Formula  Space group  System  Theory  Remark  Result  lab value
SiSn  P6₃mc  -  GGA-PBEsol  -  bulk modulus B 62 GPa  -
monoclinic CBr4  C2/c  at 8 GPa  DD-RSH-CAM  -  theoretical electronic band gap 3.9 eV  -
Ba₂Cu₆In  P3̄m1  -  PET-OMat-S (machine-learned potential)  -  bulk modulus B 48 GPa  -
Fe₂RuB₃  R32  -  PET-OMat-S (machine-learned potential)  -  bulk modulus B 293 GPa  -
SiO₂  I4₁/amd  -  HSE06@PBE  -  theoretical electronic band gap 8.2 eV  SiO2 (amorphous, fused silica): band gap 9.0 eV (298 K)
Ir₇Al  I4/mmm  -  MS0  -  electronic DOS in a window of about ±0.2 eV centered on the Fermi energy 0.739 states/eV per atom  -
Kr  P6₃/mmc  -  ωB97X  -  theoretical electronic band gap 12.9 eV  Kr (solid, Fm-3m): band gap 11.6 eV (single crystal)
scheelite-type SrZnF₄  -  +1.5% biaxial strain in the (100) plane, other dimensions held  GGA-PBEsol  -  onset of the high-absorption region (α ≥ 10/μm) 6.093 eV; reflectance at 589 nm 4.493 %; refractive index n (λ = 589 nm) 1.538; absorption index k at 589 nm 0.000; refractive index n (λ = 193 nm) 1.725; absorption index k at 193 nm 0.188  unstrained SrZnF4 (I41/a): refractive index 1.455 (at 589 nm)
SrSiCl₆  Fm3̄m  -  r²SCAN  -  V/N 33 Å³ per atom  -
Pb2RuTaO6  P4/mmm  -1% biaxial strain in the (110) plane  AM05  -  magnetic moment per atom 0.1 μ_B/atom  -
Hf₂Rh  I4/mmm  -  rSCAN  doubtful: it includes the strain energy of another functional's geometry  E_f -0.7 eV/atom  Hf2Rh (Fd-3m): formation enthalpy -201 kJ/mol (give or take 0.016)
YGaI2Cl2  P-1  -2% biaxial strain in the (001) plane  rVV10  -  hole effective mass (harmonic mean over directions) 0.647 m0; strain energy per atom 2.254 meV atom⁻¹; mean in-plane stress (negative in compression) -0.543 GPa  -
TiCoNiZn  F-43m  -  GAM  -  theoretical electronic band gap 0.0 eV  -
LaHgPb  P63mc  -  GGA-PBEsol  -  bulk modulus B 55 GPa  -
Ga₃B₂SbN₃As₃  P31m  -  LAK  -  V/N 16 Å³ per atom  -
LiNbIrIn  F4̄3m  -  PET-OMAD-S (machine-learned potential)  -  bulk modulus B 160 GPa  -
Na₂TaBr₆  Fm3̄m  -  SevenNet-l3i5 (machine-learned potential)  -  lowest Γ-point phonon frequency excluding acoustic modes (imaginary reported as negative) -77.12 cm⁻¹  -
Nb₄VRh₅  P4/mmm  -  GGA-PBEsol  -  E_f -0.4 eV/atom  -
Nb6Mo5Al  Immm  -  SOGGA11  -  V/N 17 Å³ per atom  -
Cd4ZnS5  I-4m2  -  WC  -  theoretical minimum direct energy gap 1.272 eV  -
scheelite-type PbWO₄  I4₁/a  +1% uniaxial strain along [001]  SevenNet-l3i5 (machine-learned potential)  -  strain energy per atom 0.275 meV atom⁻¹; axial stress under uniaxial loading (tensile positive) 0.556 GPa  -
Ge₃SeSTe  C2/c  -  GGA-PBEsol  -  E_f -0.2 eV/atom  -
Hf₄Ag₃Au₅  I4mm  -  MS0  -  electronic DOS in a window of about ±0.4 eV centered on the Fermi energy 0.381 states/eV per atom  -
C26H10N4Te4  P-1  -  rVV10  -  E_f 0.2 eV/atom  -